According to diffusion Monte Carlo on cohesion (with LDA's fixed nodes, against r2SCAN), MgCaLiSiN3 in C2/m has a ΔE_coh (DMC − DFT) of -0.05 eV atom⁻¹.

According to r2SCAN+DMFT at 600 K with U = 1 eV, J = 0.12 eV and a fixed double counting, paramagnetic, SrPd2Ge2 in I4/mmm (u: 1.0, j: 0.12, double counting: fixed, bands: r2scan, kelvin: 600) has a band gap of the paramagnetic state from DMFT of 0.0 eV, a DMFT mass enhancement of 1.00, a DMFT long-time local moment along one axis in the paramagnetic state, maximum over sites of 0.01 μ_B and a maximum DMFT instantaneous local moment √⟨m_z²⟩ of 0.743 μ_B. In the lab, SrPd2Ge2 (I4/mmm) shows a band gap of 0 eV (a metal, no gap).

At the r²SCAN level, the (311) surface of Dy4MgCo intermetallic in F-43m (spin-paired calculation) shows a surface formation energy of 1.1 J/m2.

According to diffusion Monte Carlo on cohesion (with LDA's fixed nodes), lacroixite (NaAlPO4F) has an E_coh (DMC) of 5.50 eV atom⁻¹.

According to r²SCAN, the (001) surface of MnZnGe (manganese zinc germanide) in P4/nmm has a surface formation energy of 0.9 J/m2.

According to HSE, CdMnS2 in P3m1 has a computed Eg of 2.8 eV. Experiment gives Mn0.5Cd0.5S (alloy) an optical gap of 2.24 eV (powder, direct-gap plot, (αhν)^2, diffuse reflectance Tauc plot).

At the GGA-PBEsol level, Cu2MgSnTe4 (copper magnesium tin telluride) in I-42m shows a ΔHf of -0.3 eV atom⁻¹.

At the r2SCAN+rVV10 level, In8SbP7 in F-43m shows a shear modulus of 32 GPa and a modulus of elasticity of 82 GPa.